Calculated properties

YHfTi2Ta3N10 in No. 38; r2SCAN meta-GGA; E_f -1.5 eV atom⁻¹
AgZn2GaTe4 in No. 121; r2SCAN meta-GGA; net magnetization 0.0 μB/atom
Zn12As7Te2 in No. 12, (1 1 2) face; r2SCAN meta-GGA; surface energy γ 0.4 J/m²
NaLi5Au3Sn3 in No. 156; r2SCAN+rVV10; Wulff-averaged surface energy 0.55 J/m²; fraction of the Wulff shape covered by the predominant {hkl} family 51 %; degree of flatness of the equilibrium particle shape 2.01; Wulff shape elongation 1; sphericity (Wulff construction) 0.81; formation energy of a 5 nm nanoparticle -0.400 eV atom⁻¹
BaAlC in No. 166, (10-17) face; r2SCAN+rVV10; surface energy γ 0.8 J/m²
Ni3Be2 in P4/mmm; r2SCAN meta-GGA (remark: the magnetic order is undecided); maximum local moment m_max 0.84 μ_B; magnetization 0.17 T; absolute spin polarisation at the Fermi level 35 %; E(lowest non-FM order) − E(FM) 0.0 meV per magnetic atom
ordered Ga1.5Al0.5O3 in No. 33; r2SCAN meta-GGA; net magnetization 0.0 μB/atom
Ca3Cd2As4 in No. 12; r2SCAN+rVV10; net magnetization 0.0 μB/atom
In25Se24 in No. 12; r2SCAN+rVV10; mass density 5.35 g/cm^3; E_compound − E_competing phases 35 meV per atom; E_coh 3.28 eV atom⁻¹; total DOS at the Fermi energy 0.14 per eV per atom
Ta6FeIr in No. 200, (2 0 1) face; r2SCAN meta-GGA; surface energy γ 3.0 J/m²
Ba10V6O25 in No. 174; r2SCAN meta-GGA; mass density 4.61 g/cm^3; E_compound − E_competing phases 22 meV per atom; E_coh 6.02 eV atom⁻¹
CaZrO3 (calcium zirconate) in No. 148, (10-14) face; r2SCAN meta-GGA; surface energy γ 1.1 J/m²
CaRh3Si2 in No. 74; r2SCAN meta-GGA; net magnetization 0.0 μB/atom
AgPb3SiSe4Br3 in P63, (10-10) surface; r2SCAN meta-GGA; surface energy γ 0.2 J/m²
Nd2O3 (neodymium oxide) in No. 148; r2SCAN meta-GGA; incompressibility 131 GPa; vs experiment: Nd2O3 (P-3m1): bulk modulus 136 GPa (powder, high-pressure equation of state)
Ti2WO in No. 129, (1 1 0) face; r2SCAN meta-GGA; surface energy γ 2.1 J/m²
CaGdO2 in No. 166, (10-14) face; r2SCAN meta-GGA; work function Φ 2.9 eV
Tl2TiO5 in No. 62; r2SCAN+rVV10; atomic volume 13 Å³ per atom
Mn5O8 in No. 212; r2SCAN+U; maximum local moment m_max 3.96 μ_B; magnetization 0.73 T; E(lowest non-FM order) − E(FM) -4 meV per magnetic atom; vs experiment: Mn5O8 (C2/m): ordered moment 2.4 μB (for Mn, 9 K, neutron powder diffraction)
Mg6Zn11As2Te14 in No. 42; r2SCAN meta-GGA; mass density 4.84 g/cm^3; E_compound − E_competing phases 45 meV per atom; E_coh 2.59 eV atom⁻¹
NbInGa6Sb8 in No. 216, (1 1 0) face; r2SCAN meta-GGA; r2SCAN E_ads(CH4, molecular) -0.09 eV
Bi2ZnO4 in No. 62; r2SCAN+rVV10; net magnetization 0.0 μB/atom
BaAl4S7 in Pmn21, (210) surface; r2SCAN meta-GGA; surface energy γ 0.6 J/m²
BiAl(BO3)2 in No. 167; HSE06 hybrid DFT; calculated band-gap energy 5.5 eV